Simulation summary

W2B in I4/mcm; PET-OMat-S (machine-learned potential); volume 12.4 A^3/atom; vs expt.: volume = 12.26 Å³/atom (diffraction)
In3Ru in #136, under biaxial strain of -1.5% in the (110) plane; GGA-PBEsol; volume 21.5 A^3/atom
RuCoNiAl3 in P-3m1, P-3m1 order with 0% unlike pairs; GGA-PBEsol; volume 12.1 A^3/atom
Rb2TeO2F4 in I4/m; GGA-PBEsol; volume 18.4 A^3/atom
PdAu4Ag in F-43m; EAM (force field); volume 17.5 A^3/atom
Nb6ON5 in #139; rMS-RPBEl; volume 12.7 A^3/atom
Nb2WRe5 in Imm2; r²SCAN; volume 15.6 A^3/atom
ordered AlP0.625As0.375 in #6; MACE-MPA-0 (machine-learned potential); volume 21.6 A^3/atom
CuFeO3 in #148; optPBE-vdW; volume 9.7 A^3/atom
InCaAsSe in #160; SevenNet-0 (machine-learned potential); volume 32.9 A^3/atom
SnSHCl in R3m; rev-vdW-DF2 (remark: doubtful: it relaxed to a cell whose proportions differ from the given one's by over 8%); volume 18.1 A^3/atom
CoI3 in C2/m; DFT-LDA; volume 28.3 A^3/atom
Cu8Ru in #139; GGA-PBEsol; volume 11.7 A^3/atom
W5Ta2Al in #6; GGA-PBEsol; volume 16.0 A^3/atom
In2Ga3As2Bi3 in Imm2, -1.5% biaxial strain in the (001) plane; GGA-PBEsol; volume 29.8 A^3/atom
C10HgMn2O10 in #2, pressurized to 1.5 GPa; rVV10; volume 14.0 A^3/atom; vs expt.: C10HgMn2O10 (P-1) at ambient pressure: volume = 16.19 Å³/atom (diffraction)
Ag3Mo5 in #35; r²SCAN; volume 16.2 A^3/atom
Ni2Pt2Fe3Mn3 in #99; PET-OMat-S (machine-learned potential); volume 13.0 A^3/atom
copper difluoride (CuF2) in #64; optB88-vdW (remark: not the ground state; doubtful); volume 11.8 A^3/atom; vs expt.: CuF2 (P21/c): volume = 11.45 Å³/atom (diffraction)
strontium hexafluoroplumbate(IV) (SrPbF6) in #148; PET-MAD-S 1.6 (machine-learned potential); volume 13.6 A^3/atom; vs expt.: SrPbF6 (P42/mmc): volume = 15.20 Å³/atom (diffraction)
TlTi2N in #160; optPBE-vdW; volume 15.1 A^3/atom
In2AgPdNi2 in #38; MACE-MPA-0 (machine-learned potential); volume 18.5 A^3/atom
V2MoNi in P4/mmm; PET-OMat-S (machine-learned potential); volume 13.4 A^3/atom
ordered Cd0.4Hg0.6Te in #160; Stillinger-Weber (force field); volume 33.8 A^3/atom